orthorhombic NaBF4; PBEsol; formation energy: -2.97 eV/atom; vs lab value: formation enthalpy -1844.7 kJ/mol (298 K)
NaCuCo2O4 in P-3m1, temperature: 300; Boltzmann equation in PET-MAD (on a structure that the potential relaxed and DFT didn't); mean lattice thermal conductivity at 300 K by the Boltzmann equation in a learned potential: 47.70 W/(m K); lattice thermal conductivity in its best direction at 300 K by the Boltzmann equation in a learned potential: 63.90 W/(m K); lattice thermal conductivity in its worst direction at 300 K by the Boltzmann equation in a learned potential: 15.3 W/(m K); ratio of the best direction's lattice thermal conductivity to the worst's at 300 K by the Boltzmann equation in a learned potential: 4.17; mean lattice thermal conductivity with one isotope of each element at 300 K by the Boltzmann equation in a learned potential: 48.70 W/(m K); mean width of the phonons, as a share of their frequency, at 300 K by the Boltzmann equation in a learned potential: 0.6 %
Sr2Mg7As6 in R-3; r2SCAN with spin-orbit coupling; valley splitting of the valence edge in r2SCAN: 0.000 meV
K4Ge2SiTe6 in P1; DD-r2SCANH with spin-orbit coupling; excess of the least direct gap over the band gap by DD-r2SCANH: 0.05 eV
NbN in Fm-3m; r²SCAN; formation energy: -1.10 eV/atom; vs lab value: NbN (phase not stated): formation enthalpy -237.42 kJ/mol (298 K)
Os2LaSiP in I4mm; r²SCAN; phonon-limited resistivity at 300 K: 28.9 μΩ cm
PtThGe in F-43m, temperature: 300; r²SCAN; lattice thermal conductivity in its best direction at 300 K by the Boltzmann equation in r2SCAN: 1.46 W/(m K); mean lattice thermal conductivity with one isotope of each element at 300 K by the Boltzmann equation in r2SCAN: 1.47 W/(m K); share of the heat-carrying phonons' scattering that is by four-phonon collisions at 300 K by the Boltzmann equation in r2SCAN: 38 %; free path beyond which half of the heat is carried at 300 K by the Boltzmann equation in r2SCAN: 18.3 nm
Ba2K3Sb3 in I-42m; r2SCAN+rVV10; net magnetic moment: 0.00 μB/atom
MoO3 in P31m; r²SCAN; hydrostatic piezoelectric coefficient: 16.5 pC/N; least principal strain coefficient in a field along the polar axis: -14.5 pC/N; largest piezoelectric shear coefficient: 66.2 pC/N; largest coupling of a shear thickness vibration: 56.9 %
GaTlSe2 in I4/mcm; r2SCAN, of the electrons alone; birefringence: 0.171; refractive index: 2.918; vs lab value: GaTlSe2 (C2/c): refractive index 2.9 (single crystal, at 633 nm, light polarisation listed as parallel, [001] acoustic wave)
Li3PS4 in I-42m; r²SCAN; calculated least direct gap: 3.27 eV
ThAu2 in P6/mmm; phonons alone in PBEsol, at 300 K; mean free path of electrons at 300 K: 8.8 nm
TcMnTl2Cl6 in C2/m; r2SCAN+rVV10; density-of-states mass of the electrons: 2.87 mₑ; electron mass in the lightest direction: 2.15 mₑ; electron mass in the heaviest direction: 10.53 mₑ; electrons' distance to the next band at their edge: 0.26 eV; density-of-states mass of the holes: 3.58 mₑ; hole mass in the lightest direction: 2.99 mₑ
La2YTh in P4/mmm; PBEsol; density: 7.72 g/cm³; states at Fermi level: 1.61 per eV per atom
Zr3AsSe3 in Cm; r²SCAN; volume: 23.1 Å³/atom
Au2SrO2 in I4_1/amd; r²SCAN; calculated least direct gap: 1.82 eV
half-Heusler BiPdY; r²SCAN; density: 8.98 g/cm³; energy above competing phases: -144 meV/atom; cohesive energy: 4.55 eV/atom
BaInPbH in R3m; r2SCAN+rVV10; formation energy: -0.49 eV/atom
inverse spinel In2MgS4 in Imma; a calculation of effective masses (r2SCAN on HSE06's structure, without spin-orbit coupling); hole mass in the lightest direction: 1.19 mₑ; hole mass in the heaviest direction: 1.78 mₑ; holes' distance to the next band at their edge: 0.34 eV; electrons' least distance to the next band, among the states near their edge: 0.43 eV; holes' least distance to the next band, among the states near their edge: 0.00 eV; mean mass of the heavier carrier in r2SCAN: 1.38 mₑ
TiSrCl6 in P-1; r2SCAN+rVV10 with independent particles and HSE06's gap, where absorption reaches 1 per μm (remark: by direct transitions alone, 0.02 eV above the indirect gap); photon energy at which absorption reaches 1 per μm: 3.57 eV
NbHf2N3 in R3m; r²SCAN; volume: 11.3 Å³/atom
PdCsPSe4 in I4/mcm; derived from perturbation theory for the dielectric response (r2SCAN); largest principal refractive index: 2.60; mean Born charge of Pd: 0.13 e
ZnYNaSe3 in R3m; r2SCAN+rVV10; density-of-states mass of the electrons: 1.54 mₑ; electron mass in the lightest direction: 0.47 mₑ; electron mass in the heaviest direction: 1.21 mₑ; electrons' distance to the next band at their edge: 1.57 eV; density-of-states mass of the holes: 1.63 mₑ; hole mass in the lightest direction: 0.59 mₑ
FeAs2P2 in C222_1; r²SCAN; formation energy: -0.11 eV/atom
Mg3SrSi in P4/nmm; r²SCAN; phonon-limited resistivity at 300 K along the best direction: 16.08 μΩ cm; ratio of the highest to the lowest resistivity by direction: 8.69; phonon-limited resistivity at 77 K by Ziman's formula in r2SCAN: 3.09 μΩ cm; rise of the phonon-limited resistivity with temperature at 300 K in r2SCAN: 0.372 % per K; Drude lifetime of the electrons at 300 K in r2SCAN: 19.1 fs; plasma energy in r2SCAN: 3.35 eV
AlMgLi4 in Immm; isotropic Eliashberg theory in r2SCAN; superconducting temperature by isotropic Eliashberg theory: 0.3 K
Hg3TiMoO2F8 in P1; r2SCAN with independent particles and HSE06's gap, where absorption reaches 1 per μm (remark: by direct transitions alone, 0.11 eV above the indirect gap); photon energy at which absorption reaches 1 per μm: 3.42 eV
ZnLiP in P6_3mc; r²SCAN; density: 3.81 g/cm³
Ga2Mo2C in P6_3/mmc; r²SCAN; volume: 14.4 Å³/atom
TaCsI6 in R-3; HSE06; calculated band gap: 1.89 eV
Ga3Re in Pnma; r²SCAN; energy of the cheapest swap of two unlike atoms: 2.16 eV
scheelite-type WBaO4; r²SCAN (remark: without LO-TO splitting); highest zone-center phonon frequency: 938 cm-1; vs lab value: highest zone-centre phonon 925 cm⁻¹ (spontaneous Raman)